First-principles data

[DFT-r2SCAN] orthorhombic SrTiO3 (space group Imma, no. 74) (remark: has imaginary modes; without LO-TO splitting): ω_max(Γ) = 835 1/cm; vs observed: SrTiO3 (cubic perovskite, Pm-3m): highest zone-centre phonon 546 cm⁻¹ (earlier experimental reports)
[r2SCAN+U] szomolnokite (FeSO4·H2O) (space group C2/c) (remark: without LO-TO splitting): ω_max(Γ) = 3429 1/cm; vs observed: highest zone-centre phonon 3368 cm⁻¹ (powder, 295 K, Raman)
[DFT-r2SCAN] Sr2DySbO6 (space group P21/c) (remark: without LO-TO splitting): ω_max(Γ) = 747 1/cm
[r2SCAN+rVV10] tetragonal KAmSe4 (space group P4/nbm, no. 125) (remark: without LO-TO splitting): ω_max(Γ) = 264 1/cm
[DFT-r2SCAN] tetragonal BaSrAg2Se2F2 (space group P4mm, no. 99) (remark: without LO-TO splitting): ω_max(Γ) = 277 1/cm
[r2SCAN+rVV10] Ca5TeSe4 (space group I4/m) (remark: without LO-TO splitting): ω_max(Γ) = 240 1/cm
[DFT-r2SCAN] monoclinic SrF4 (space group C2/m, no. 12) (remark: has imaginary modes; without LO-TO splitting): ω_max(Γ) = 563 1/cm
[r2SCAN+rVV10] monoclinic C6H6ClNO2 (space group P21/m, no. 11) (remark: without LO-TO splitting): ω_max(Γ) = 3296 1/cm